Simulation summary

| crystal | space group | case | method | remark | result | expt. |
|---|---|---|---|---|---|---|
| KSnH | P21/m | - | PBEsol+SOC | - | transverse elastic wave velocity in the polycrystal 1.710 km s⁻¹; Debye temperature derived from elastic moduli 189.3 K | - |
| LiAgIn2SeS3 | P1 | - | HSE06 | - | atomic volume 24.6 A^3/atom | - |
| Mg6ZnGa | I4/mmm | - | PBEsol | - | E_form -0.04 eV atom⁻¹ | - |
| Mg3Pd4Zn2 | P-3m1 | - | r²SCAN | - | atomic volume 15.2 A^3/atom | - |
| Co2AlSi | Fm-3m | - | PBEsol | - | atomic volume 10.8 A^3/atom | - |
| ZrSHCl | R3m | -1.2% uniaxial strain along [1-100] | rVV10 | - | lowest zone-center optical phonon frequency (negative if imaginary) 175.2 cm-1 | - |
| GeSi8C | R3m | - | HSE12 | - | theoretical band gap Eg 0.00 eV | - |
| MgCd2Se3 | Cmc21 | +2% (001) biaxial strain | HISS | - | atomic volume 28.3 A^3/atom | - |
| ZrVAl2 | I4/mmm | - | MS2 | doubtful: it includes the strain energy of another functional's geometry | E_form -0.31 eV atom⁻¹ | - |
| Nb4Ru3Mo2 | P-3m1 | - | PBEsol | - | theoretical band gap Eg 0.00 eV | - |
| SrCaAgSb | F-43m | - | MACE-MPA-0 (machine-learned potential) | - | longitudinal wave speed cL in a polycrystal 3.286 km s⁻¹; transverse elastic wave velocity in the polycrystal 1.764 km s⁻¹; Debye temperature derived from elastic moduli 189.7 K | - |
| CsCl-type PdAl | - | +2.4% biaxial strain parallel to (001), zero out-of-plane strain | HSE06 | - | density of states N(E) averaged over approximately EF ± 0.2 eV 0.265 states/eV per atom; average electron speed at the Fermi level 12.65 10⁵ m/s; E(ε) − E(0) 17.49 meV atom⁻¹; average in-plane normal stress (+ tensile, − compressive) 7.578 GPa | - |
| Sc2ZrN3 | Immm | - | LAK | - | density of states N(E) averaged over approximately EF ± 0.2 eV 0.186 states/eV per atom | - |
| ordered Mo0.5W0.5Si2 | Cmmm | in the unit cell of MoWGe4 | r²SCAN | - | lowest zone-center optical phonon frequency (negative if imaginary) 144.9 cm-1 | - |
| MgScSn2 | P4/mmm | - | r2SCAN+D3(BJ)-ATM | - | atomic volume 22.3 A^3/atom | - |
| HfPdAgGa | F-43m | - | r²SCAN | - | density of states N(E) averaged over approximately EF ± 0.2 eV 0.338 states/eV per atom; average electron speed at the Fermi level 5.777 10⁵ m/s | - |
| SnPbGe2 | P-4m2 | - | LDA | - | atomic volume 29.1 A^3/atom | - |
| GeHfO4 | C2221 | - | r²SCAN | doubtful | hole effective mass (harmonic mean over directions) 2.655 m₀ | - |
| In3GaNAs3 | R3m | - | PBEsol | - | E_form 0.10 eV atom⁻¹ | - |
| wurtzite CdO | - | +4.5% (10-10) biaxial strain | r²SCAN | without LO-TO splitting | highest Γ-point phonon frequency 444 cm-1 | unstrained CdO (rocksalt, Fm-3m): highest zone-centre phonon 262 cm⁻¹ (infrared measurements) |
| ZrSeTe | C2/m | -0.8% strain applied along the [100] axis | HSE06 | doubtful | theoretical band gap Eg 0.22 eV | - |
| La3YS8 | P1 | - | PET-OMat-S (machine-learned potential) | - | Voigt–Reuss–Hill shear modulus 18.98 GPa; Young's modulus E in the Hill approximation 51.55 GPa; Poisson's ratio νH in the Hill approximation 0.358; longitudinal wave speed cL in a polycrystal 4.575 km s⁻¹; transverse elastic wave velocity in the polycrystal 2.152 km s⁻¹; Debye temperature derived from elastic moduli 244.3 K | - |
| ordered AgGe0.5Si0.5Te2 | Fmm2 | - | HSE06 | - | theoretical Eg (direct) 0.657 eV | - |
| Sc2PbSnO6 | R3 | - | r²SCAN | - | conduction-band effective mass 0.77 m₀ | - |